{"compound": "rhombohedral AgAlSSe", "space_group": "R3m", "method": "DFT (PBE)", "energy of formation [eV per atom]": -0.55}
{"compound": "tetragonal Hg₂SeTe", "space_group": "P4̄m2", "method": "DFT (PBEsol)", "remark": "doubtful", "elastic constant C44 [GPa]": 18.17, "Poisson's ratio (Hill average)": 0.376, "longitudinal speed of sound in a polycrystal [km/s]": 2.813, "transverse speed of sound in a polycrystal [km/s]": 1.253, "elastic Debye temperature [K]": 132.9}
{"compound": "monoclinic HfO₂", "space_group": "P2₁/c", "system": "(001) biaxial strain, ε = -2.25%", "method": "DFT (PBEsol)", "theoretical smallest direct gap [eV]": 4.090, "experiment": "unstrained HfO2 (monoclinic, P21/c): smallest direct gap = 5.61 eV (powder, 300 K, diffuse reflectance)"}
{"compound": "orthorhombic Al₂B₂W", "space_group": "Imm2", "method": "DFT (PBEsol)", "volume [Å³ per atom]": 12.4}
{"compound": "monoclinic N₃NbTa₂", "space_group": "Cm", "system": "(001) biaxial strain, ε = +2%", "method": "DFT (PBEsol)", "remark": "doubtful", "density of states within about 0.2 eV of the Fermi level [states/eV per atom]": 0.055}
{"compound": "monoclinic CGe₂O₆", "space_group": "C2", "method": "MS2", "theoretical band gap [eV]": 4.16}
{"compound": "hexagonal GaInTe₂", "space_group": "P6̄m2", "method": "PBE+D3(BJ)", "shear modulus (Hill average) [GPa]": 15.22, "Young's modulus (Hill average) [GPa]": 38.01, "elastic constant C11 [GPa]": 60.72, "elastic constant C12 [GPa]": 17.76, "elastic constant C13 [GPa]": 10.36, "elastic constant C33 [GPa]": 37.16}
{"compound": "tetragonal NW", "space_group": "I4/mmm", "system": "(001) biaxial strain, ε_∥ = +2.4%, ε_⊥ = 0", "method": "LAK", "density of states within about 0.2 eV of the Fermi level [states/eV per atom]": 0.527}
{"compound": "tetragonal AlCuPtTi", "space_group": "P4mm", "method": "SevenNet-l3i5 (machine-learned potential)", "shear modulus (Hill average) [GPa]": 23.40, "Young's modulus (Hill average) [GPa]": 66.32, "elastic constant C11 [GPa]": 133.1, "elastic constant C12 [GPa]": 128.2, "elastic constant C13 [GPa]": 130.8, "elastic constant C33 [GPa]": 179.4}
{"compound": "orthorhombic N₂NbTa", "space_group": "Pmm2", "method": "DFT (PBE)", "volume [Å³ per atom]": 11.0}
{"compound": "ReS₁₀Ta₄", "system": "atomically thin sheet", "method": "r2SCAN+SOC", "density of states within about 0.2 eV of the Fermi level [states/eV per atom]": 0.444}
{"compound": "trigonal HfNbS₆V", "space_group": "P3m1", "method": "PBE+D3(BJ)", "net moment [μB per atom]": 0.12}